Simulation summary

| compound | space group | case | theory | remark | result | expt. |
|---|---|---|---|---|---|---|
| InAl5As3Sb3 | P3m1 | -0.5% biaxial strain in the (11-20) plane | DFT-PBEsol | without LO-TO splitting | highest-frequency Γ mode without LO–TO splitting 369 1/cm | - |
| ScAgSSe | R3m | - | r²SCANh | - | computed band gap 2.00 eV | - |
| InAl4N5 | I-4m2 | - | EV93 | - | ε_∞ (isotropic average) 5.022; polarization-averaged long-wavelength refractive index 2.241; extraordinary minus ordinary refractive index 0.018 | Al0.8In0.2N (alloy, P63mc): electronic permittivity = 4.57 (film, in the basal plane, 300 K, spectroscopic ellipsometry), size of the birefringence = 0.068 (film, at 413 nm, optically positive, spectroscopic ellipsometry) |
| Mg2ScTaO6 | R3 | - | DFT-PBEsol | - | single-crystal elastic constant C13 100.5 GPa; single-crystal elastic constant C33 265.7 GPa; single-crystal elastic constant C44 88.71 GPa; ν_H 0.276; polycrystalline longitudinal elastic wave velocity v_l 7.129 km/s; polycrystalline transverse sound velocity 3.966 km/s | - |
| KAlSeS | C2 | - | hybrid DFT (HSE06) | doubtful: it includes the strain energy of another functional's geometry | energy of mixing ΔE_mix (reference states: KAlS2 and KAlSe2, both in space group C2) 7.247 meV per atom | - |
| TiO2-II | - | +5.4% [001]/[100] shear strain | GFN1-xTB (tight binding) | - | energy relative to the unstrained structure 8.660 meV per atom; τ_shear 5.617 GPa | - |
| CoPtBr6 | R-3 | - | vdW-DF-cx | doubtful: the gap is so narrow that the bands may be crossed or inverted | computed band gap 0.06 eV | - |
| V3Mo3Sb2 | R32 | - | DFT-PBEsol | - | single-crystal elastic constant C33 350.1 GPa; single-crystal elastic constant C44 118.9 GPa; ν_H 0.283; polycrystalline longitudinal elastic wave velocity v_l 6.267 km/s; polycrystalline transverse sound velocity 3.446 km/s; Debye temperature from elastic wave velocities 461.0 K | - |
| LiCa2AgBr6 | R3 | keeping the LiCa2AgCl6 lattice | HSE06+BSE | - | binding energy E_b of the lowest-energy direct exciton 0.759 eV; refractive index n at 589 nm with electron-hole interaction 2.112 | - |
| BaSrScNbO6 | Cm | +0.5% biaxial strain parallel to (001) | RS-DDH | - | computed band gap 4.83 eV | - |
| Hf3SnS8 | P2 | - | PET-OMAD-S (machine-learned potential) | - | polycrystalline transverse sound velocity 2.547 km/s; Debye temperature from elastic wave velocities 304.5 K | - |
| TiC | P-6m2 | on the lattice of TiN | hybrid DFT (HSE06) | without LO-TO splitting | highest-frequency Γ mode without LO–TO splitting 289 1/cm | - |
| Ba2Au2In | Immm | - | HSEsol | - | electronic DOS in a window of about ±0.2 eV centered on the Fermi energy 0.587 states/eV per atom | - |
| Sc2ZrAlN | P4/mmm | - | MS2 | - | atomic volume 17.2 Å^3/atom | - |
| Ti2Ni2InBi | I-42d | - | vdW-DF3-opt2 | - | computed band gap 0.38 eV | - |
| MnBi2 | Pnnm | on the lattice of MnSb2 | hybrid DFT (HSE06) | doubtful: it relaxed to a cell whose proportions differ from the given one's by over 8% | computed band gap 0.00 eV | - |
| Hf3Ni2Ga | P4/mmm | - | vdW-DF-cx | - | electronic DOS in a window of about ±0.2 eV centered on the Fermi energy 0.751 states/eV per atom | - |
| SrCaSe4 | C2 | - | hybrid DFT (HSE06) | - | computed band gap 1.43 eV | - |
| FeSi | Pm-3m | -1% biaxial strain parallel to (110) | DFT-PBEsol | without LO-TO splitting | highest-frequency Γ mode without LO–TO splitting 358 1/cm | unstrained FeSi (cubic B20, P213): highest zone-centre phonon = 436 cm⁻¹ (Raman scattering) |
| Pb2AlTaO6 | Fm-3m | -3% biaxial strain parallel to (001) | DFT (LDA) | - | computed band gap 2.26 eV | - |
| Sn4HgPbS2Te4 | Cm | - | DFT (r2SCAN) | - | atomic volume 31.6 Å^3/atom | - |
| CrAu5 | Cmmm | -1.5% biaxial strain parallel to (001) | DFT (r2SCAN) | - | electronic DOS in a window of about ±0.4 eV centered on the Fermi energy 0.315 states/eV per atom; maximum zone-centre vibrational frequency of the computational cell 187.2 1/cm; largest local spin magnetic moment μ_spin 3.944 μ_B | - |
| TiPtS3Se | P3m1 | - | SCAN | doubtful: it includes the strain energy of another functional's geometry | E_form -1.00 eV atom⁻¹ | - |
| NbVB8 | C2/m | - | DFT-PBEsol | doubtful: it relaxed to a cell whose proportions differ from the given one's by over 8% | compression modulus 258 GPa | - |
| InGaS2Te | Cc | - | r²SCAN+D3(BJ) | - | atomic volume 27.9 Å^3/atom | - |
| SrSnS2 | Cm | - | DFT-PBEsol | - | computed direct gap E_g,dir 0.277 eV | - |
| Co2Si | Fm-3m | +2% biaxial strain parallel to (001) | DFT (LDA) | without LO-TO splitting | highest-frequency Γ mode without LO–TO splitting 435 1/cm | - |
| SnB | R3m | - | hybrid DFT (HSE06) | - | atomic volume 16.4 Å^3/atom | - |
| K2MgPbTe4 | I-42m | - | hybrid DFT (HSE06) | - | E_form -0.79 eV atom⁻¹ | - |
| HfTi2S6 | P-31m | -1.5% (0001) biaxial strain, out-of-plane dimension fixed | B1WC | - | computed band gap 0.92 eV | - |
| Ag10PtAu | Fmmm | - | DFT-PBEsol | - | E_form -0.01 eV atom⁻¹ | - |
| SnSi5 | I-4m2 | - | DFT (LDA) | doubtful: the gap is so narrow that the bands may be inverted | average electron effective mass 0.28 m_0 | - |